VAsBr in P3m1; PBE+D2; net spin moment: 0.25 μB/atom
D019 Ni$_{3}$Sn, (0001) surface plane, 4.2 Å thick layer; DFT-PBE (remark: doubtful: it includes the strain energy of another functional's geometry); surface energy: 1.26 J m-2
GaAlInP3 in P3m1, (11-20) surface, 5.9 Å film; r2SCAN+D3(BJ)-ATM; surface energy: 1.00 J m-2
Pt$_{2}$GeSi, film, in (100) orientation,, thickness: approx. 7 Å, indexing: ordered cell, substitution: Pb for outermost Ge; DFT-PBEsol; mean density of states in a window of roughly ±0.2 eV centred on E$_{F}$: 0.410 states/eV per atom
Mg$_{3}$Au in P6$_{3}$/mmc, (0001) surface plane, 12.8 Å thick layer; AM05; workfunction: 3.21 eV
fcc titanium, (001) surface plane, 18.3 Å thick layer; revPBE; surface energy: 1.52 J m-2; vs lab value: Ti (phase not stated): mean surface energy = 1.7 J/m² (high temperature, printed temperature unit doubtful)
AgInTe2 in R3m, (11-20) surface, 4.6 Å film; PBE+D3(BJ); calculated electronic band gap: 1.61 eV; vs lab value: bulk AgInTe2 (chalcopyrite, I-42d): band gap = 0.96 eV
Al2 Ga1 In1 Sb4 in #6, neutral Sb on the Ga site, 32 atoms/cell; HSE06@PBE; calculated largest energy gap near the Fermi level: 0.423 eV; calculated HOMO-LUMO gap: 0.423 eV
Cu2PbO2 in C2/c; DFT-PBE; lattice constant a: 8.269 Å; unit-cell edge length b: 8.462 Å; lattice constant c: 6.102 Å; conventional unit-cell parameter β: 132.3 degrees; vs lab value: a = 8.223, b = 8.289, c = 6.015 Å (diffraction, on the paper's own axes)
ZrTe2 in P-3m1, neutral Zr vacancy, under +1% of biaxial strain in the (0001) plane, 27-atom cell; PBE+D3(BJ); mean outward relaxation of the nearest neighbours around the defect: -0.108 Å; largest atomic shift in the host crystal: 1.032 Å
α-quartz SiO2 in P3221, (0001) surface, 5.5 Å film; DFT-PBEsol; electron affinity (EA): 4.78 eV; vs lab value: SiO2 (phase not stated): electron affinity = 0.9 eV
Mg5ZnO6 in C2/m; DFT-PBE; cell volume per atom: 9.7 Å³ per atom
InGaN$_{2}$ in P3m1, Ga$_{i}^{×}$ center, 48-atom cell, chemical potentials of the pure elements; SCAN (remark: doubtful: it includes the strain energy of another functional's geometry); E$_{f}$: 4.94 eV
HfZrS$_{4}$ in P2/m, nanosheet, 2L; vdW-DF-cx (remark: doubtful); electron band mass: 0.41 m₀
InGa$_{3}$Al$_{2}$N$_{6}$ in Cm, O$_{N}$ center (next to 3 Al and 1 Ga), site fraction 1/18; DFT-PBE; calculated largest energy gap near the Fermi level: 1.452 eV; calculated HOMO-LUMO gap: 0.000 eV
face-centered cubic platinum, N$_{i}^{×}$ center, supercell of 27 atoms; DFT-PBE (remark: doubtful); mean density of states in a window of roughly ±0.4 eV centred on E$_{F}$: 1.331 states/eV per atom
GaAl5Sb5As in Pm; DFT-PBEsol; harmonic average of the effective mass of holes over crystal directions: 0.139 m₀; energy of mixing ΔE$_{mix}$ (reference states: GaAl$_{5}$Sb$_{6}$ and GaAl$_{5}$As$_{6}$, both in space group Pm): 18.97 meV per atom
Ge$_{5}$C$_{3}$ in P$\bar{4}$3m; DFT (r2SCAN); longitudinal sound speed in the polycrystalline material: 6.989 km s⁻¹; v$_{t}$ (polycrystal): 4.330 km s⁻¹; Debye temperature Θ$_{D}$ from the average sound velocity: 584.7 K
BiInSe$_{3}$, V$_{In}^{×}$ center in a sheet, 20-atom cell, chemical potentials of the pure elements; DFT-PBE; E$_{f}$: 3.67 eV
MoSSe in P$\bar{6}$m2, V$_{Mo}^{×}$ center (next to 6 Se), 24-atom cell, chemical potentials of the pure elements; PBE+D3(BJ); E$_{f}$: 5.11 eV
As (arsenic) in Cmce; PBE+D3(BJ); mean density of states in a window of roughly ±0.2 eV centred on E$_{F}$: 0.088 states/eV per atom
Li$_{2}$NbBiO$_{6}$ in R$\bar{3}$, (11$\bar{2}$0) surface plane, 5.3 Å thick layer; PBE0@PBE; calculated min. direct gap: 3.241 eV
TiOBr (titanium(III) oxybromide) in Pmmn, nanosheet, 1 monolayer; r2SCAN+D3(BJ); cleaving energy: 0.27 J m-2
B$_{6}$P$_{5}$N in P31m; HSE06@PBE; calculated electronic band gap: 1.68 eV
rocksalt indium(III) nitride in Fm$\bar{3}$m, V$_{N}^{×}$ center, supercell of 32 atoms; DFT-PBE; mean density of states in a window of roughly ±0.4 eV centred on E$_{F}$: 0.088 states/eV per atom
TiMo$_{7}$ in Cmmm; PET-OMAD-S (machine-learned potential); VRH shear modulus G: 82.38 GPa; isotropic Young's modulus in the Voigt–Reuss–Hill (VRH) scheme: 221.6 GPa; isotropic Poisson ratio (VRH): 0.345
MgSn$_{5}$O$_{6}$ in Pmm2; MACE-MPA-0+D3(BJ) (machine-learned potential) (remark: without LO-TO splitting); ω$_{max}$(Γ): 597 cm-1
2H-tungsten telluride in P6$_{3}$/mmc, nanosheet, 1 monolayer; optB88-vdW; calculated electronic band gap: 0.97 eV; vs lab value: WTe2 (1T' monolayer, Pmn21): band gap = 0.06 eV (monolayer, film, ARPES)
Ba$_{3}$Zn$_{2}$As$_{4}$ in C2/m, (010) surface plane, 9.0 Å thick layer; DFT-PBE; E$_{vac}$ − E$_{VBM}$: 3.01 eV
Si$_{3}$GeS$_{4}$Se$_{4}$ in P1; DFT-PBEsol (remark: doubtful: it includes the strain energy of another functional's geometry); E$_{f}$: -0.45 eV/atom
D022 TaPd$_{3}$, (100) surface plane, 7.9 Å thick layer; r2SCAN+rVV10; workfunction: 4.79 eV
MoReS$_{4}$ in C2/m; PBE+D3(BJ); cell volume per atom: 17.0 Å³ per atom